DFT results

Task: estimate the r2SCAN result for β-CsCl.
Answer: shear modulus (Hill average) 6.17 GPa, Young's modulus (Hill average) 16.24 GPa, elastic constant C11 34.41 GPa, elastic constant C12 4.83 GPa and elastic constant C44 3.12 GPa
As measured, CsCl (Pm-3m) has a shear modulus of 10.1 GPa (298 K, Hill average of single-crystal elastic constants, ultrasonic). As measured, CsCl (cubic, Pm-3m) has a Young's modulus of 25 GPa (293 K, polycrystal average from single-crystal data).

Task: estimate the PBEsol result for monteponite (CdO) (under uniaxial strain of -3% in the [001] direction).
Answer: volume 13 Å³ per atom
As measured, unstrained CdO (Fm-3m) has a volume of 12.94 Å³/atom (diffraction).

Task: estimate the optPBE-vdW result for tetragonal Mg₄Ta₂Pd₃Pt₃ in P4/mmm.
Answer: density of states within about 0.4 eV of the Fermi level 0.475 states/eV per atom

Task: estimate the r2SCAN+rVV10 result for hexagonal InAl₁₁O₁₇ in P6₃/mmc (-1% (10-10) biaxial strain).
Answer: volume 10 Å³ per atom

Task: estimate the PET-OMAD-S (machine-learned potential) result for Ru2PtPdNi4 in Pmm2 (-1% biaxial strain in the (010) plane).
Answer: energy relative to the unstrained cell 2.605 meV/atom and mean in-plane stress, positive in tension -3.428 GPa

Q: What does r2SCAN give for orthorhombic YGe₃ in Cmcm?
A: The lattice constant a is 4.016 Å, the lattice constant b is 21.08 Å, the lattice constant c is 3.904 Å, the density is 6.165 g/cm³, the mean distance to the nearest neighbour is 2.606 Å and the shortest distance from Y to its first shell of neighbours is 2.965 Å.

Task: estimate the r2SCAN+SOC result for rhombohedral La₄Zn₂Mg in R-3m.
Answer: volume 30 Å³ per atom

Q: What does HLE17 give for RuIn3 in P42/mnm?
A: The computed smallest direct gap is 0.568 eV.